DFT results

Compound & Space group & System & Functional & Remark & Result & experiment \\
\hline
GeO4Si & Cmmm & +2.25% [001]/[100] shear strain & MACE-MPA-0+D3(BJ) (machine-learned potential) & without LO-TO splitting & ω_max(Γ) 879 cm-1 & - \\
Al2O2Se & I4/mmm & - & LDA & without LO-TO splitting & ω_max(Γ) 737 cm-1 & - \\
Hg2Pb2SeTe3 & Cm & under uniaxial strain of +1.2% in the [010] direction & PBE & - & energy difference ΔE with respect to the unstrained lattice 0.473 meV atom⁻¹; uniaxial stress (tension positive) 0.358 GPa & - \\
HLi & Fm-3m & under uniaxial strain of -0.8% in the [111] direction & PET-OMAD-S (machine-learned potential) & - & energy difference ΔE with respect to the unstrained lattice 0.135 meV atom⁻¹; uniaxial stress (tension positive) -0.675 GPa & - \\
Nb2O5 & P2/m & - & r2SCAN & - & total energy with respect to the I4/mmm structure -137.5 meV atom⁻¹ & - \\
Cd2SeTe & P3m1 & - & MACE-MPA-0 (machine-learned potential) & - & bulk modulus K 36 GPa & - \\
alpha-SnS & Pnma & - & LDA & - & cell volume per atom 22.6 Å^3/atom & volume = 24.19 Å³/atom (diffraction) \\
N2SiZn & P-6m2 & - & WC & - & mean density of states in a window of roughly ±0.2 eV centred on EF 0.274 states/eV per atom; Fermi velocity averaged over the Fermi surface 5.155 10⁵ m/s & - \\
GePdPt3Si3 & Pm & - & AM05 & - & theoretical E_gap 0.00 eV & - \\
Cl4HfI4Zr & P2 & - & LDA & - & bulk modulus K 22 GPa & - \\
GeSc2SeTe3 & Imm2 & +1.5% uniaxial strain along [001], other dimensions held & PBEsol & - & energy difference ΔE with respect to the unstrained lattice 1.573 meV atom⁻¹; uniaxial stress (tension positive) 1.290 GPa & - \\
2H-S2Sn & - & - & HSE06@PBE & - & theoretical direct band gap 2.589 eV & smallest direct gap = 2.88 eV (CdI2 type (C6), direct transition, optical absorption) \\